Calculated properties

When Mg0.25Zn0.75O (alloy, wurtzite, P63mc) is measured, the band gap is 3.8 eV (film, 300 K, optical absorption). Calculations on ordered Mg0.25Zn0.75O (Cm, #8) with GGA-PBE yield a calculated energy band gap of 1.22 eV.
Calculations on GaN6Sc4Y (P4mm, #99) (pressurized to 6 GPa) with HSE yield a calculated energy band gap of 0.92 eV.
Experimentally, In0.5Al0.5N (alloy, wurtzite, P63mc) has an optical gap of 2.56 eV (film, sputtered on sapphire, degenerate n-type 10^20-10^21 cm-3, Burstein-Moss shifted). With revPBE, we obtain for ordered In0.5Al0.5N (P3m1, #156) (+0.5% (0001) biaxial strain) a calculated energy band gap of 0.94 eV.
With GGA-PBE, we obtain for AsBiF12Li2 (P-1, #2) (-1% [001] uniaxial strain) a calculated energy band gap of 2.79 eV.
Calculations on ordered Ga0.5Al0.5Sb (R3m, #160) (pressurized to 3 GPa) with GGA-PBEsol yield a calculated energy band gap of 0.50 eV.
Calculations on AlBN2 (P3m1, #156) with HSEsol yield a calculated energy band gap of 2.85 eV.
Calculations on Ga3In3S2Se4 (Cm, #8) (-2% [100] uniaxial strain) with LDA yield a calculated energy band gap of 0.41 eV.
With HSE06@PBE, we obtain for GeN4Si2 (P1, #1) (+1% [010] uniaxial strain) a calculated energy band gap of 5.18 eV.
When unstrained OZn (phase not stated) is measured, the band gap is 3.2 eV (probably optical gap). With HSE, we obtain for B1 OZn (+0.5% (001) biaxial strain) a calculated energy band gap of 2.66 eV.
With GGA-PBE, we obtain for ScZnInO4 (R3m) (+1% biaxial strain in the (0001) plane) a calculated energy band gap of 1.69 eV.
When GaAl3N4 (alloy, P63mc) is measured, the band gap is 5.2 eV (film, doped, 295 K, photoluminescence). Calculations on GaAl3N4 (C2/m) (+2% biaxial strain in the (001) plane) with AM05 yield a calculated energy band gap of 2.60 eV.
Calculations on As5In7P2 (R3m, #160) with GGA-PBEsol yield a calculated energy band gap of 0.00 eV.
Calculations on a sheet of GeSSe (on the lattice of SnSSe) with HSE yield a calculated energy band gap of 1.04 eV.
As measured, S2Sn (P-3m1) has a band gap of 2.34 eV (indirect absorption edge at 5-300 K). Calculations on S2Sn (I-42d, #122) with GGA-PBE (remark: doubtful: it relaxed to a cell whose proportions differ from the given one's by over 8%) yield a calculated energy band gap of 1.92 eV.
With HSE06@PBE, we obtain for a free-standing 2D crystal of Cl2InTe2Y a calculated energy band gap of 2.68 eV.
With HSE03, we obtain for Cd2Sb2Sr (P-3m1, #164) (at the lattice parameters of SrMg2Sb2) (remark: doubtful: the step to a band edge, which was taken from another method's bands, may not hold here) a calculated energy band gap of 0.42 eV.
With HSE06@PBE, we obtain for KH3F4 (R-3c) (+4.5% uniaxial strain along [1-100], other dimensions held) a calculated energy band gap of 9.41 eV.
With r²SCAN, we obtain for LiVS2 (P-3m1) (remark: not the ground state) a calculated energy band gap of 0.00 eV.
Calculations on Co3Ir2 (Immm, #71) (-2.25% (001) biaxial strain) with GGA-PBE yield a calculated energy band gap of 0.00 eV.
Measurements on AlN (P63mc) find a band gap of 6.1 eV. Calculations on rocksalt AlN with HSE yield a calculated energy band gap of 5.90 eV.
With GGA-PBEsol, we obtain for MgP2O6 (P42/mnm) a calculated energy band gap of 2.59 eV.
Calculations on GeTiO4 (P-3m1) with HSE03 yield a calculated energy band gap of 4.36 eV.
With GGA-PBE, we obtain for AgAuCl3Cs2I3 (Fmm2, #42) a calculated energy band gap of 0.93 eV.
Calculations on MgO6Sr2Te (C2/m, #12) with GGA-PBEsol yield a calculated energy band gap of 2.65 eV.